DFT results

* ordered GeS0.5Te0.5(010) (#8), 12.1 Å film: PBE surface energy σ 0.22 J/m²
* orthorhombic NiTiSi(010), 5.4 Å film: PBEsol mean nearest-neighbor separation 2.343 angstrom, geometric slab thickness excluding atomic radii 3.968 angstrom, minimum nearest-neighbour distance 2.248 angstrom
* Cr3Si-type AlMo3: PET-OMat-S (machine-learned potential) isotropic aggregate V_P 6.301 km/s, aggregate shear-wave velocity V_S 3.359 km/s, Debye temperature derived from elastic moduli 450.5 K
* Ni6SiSe2(100) (#107), 5.3 Å film: PBE work function 4.48 eV
* SnGa (#194): PBE atomic volume 24.9 Å^3/atom
* WCoP(010) (#62), 7.5 Å film: r2SCAN work function 4.83 eV
* R8 Ge: PET-OMAD-S (machine-learned potential) atomic volume 20.4 Å^3/atom; vs lab value: Ge (Fd-3m): volume 22.64 Å³/atom (298 K, diffraction)
* zinc-blende SiGe (F-43m), (110) surface, 5.9 Å film, hydrogen-capped: r2SCANh VBM depth below vacuum 5.16 eV
* rock-salt BaTe(110) (#225), 19.7 Å film: PBE computed min. direct gap 1.869 eV
* NbTaScLaO8 (#82): SevenNet-l3i5+D3(BJ) (machine-learned potential) second-order elastic constant C11 148.6 GPa, second-order elastic constant C12 192.0 GPa, second-order elastic constant C13 86.05 GPa, second-order elastic constant C33 186.8 GPa, second-order elastic constant C44 15.57 GPa, ω_max(Γ) of the simulation cell 785.6 cm^-1
* NbTaLa2O8 (#5): r2SCAN lattice parameter a 7.283 angstrom, cell length b 11.49 angstrom, c-axis length 5.175 angstrom, crystallographic density D_x 6.794 g/cm^3, mean nearest-neighbor separation 1.982 angstrom, mean nearest-neighbour (NN) distance of lanthanum for a coordination number of 8 2.507 angstrom
* Pt3Li2B(001) (#212), 10.1 Å film: r2SCAN+rVV10 (remark: doubtful: it includes the strain energy of another functional's geometry) surface energy σ 1.74 J/m²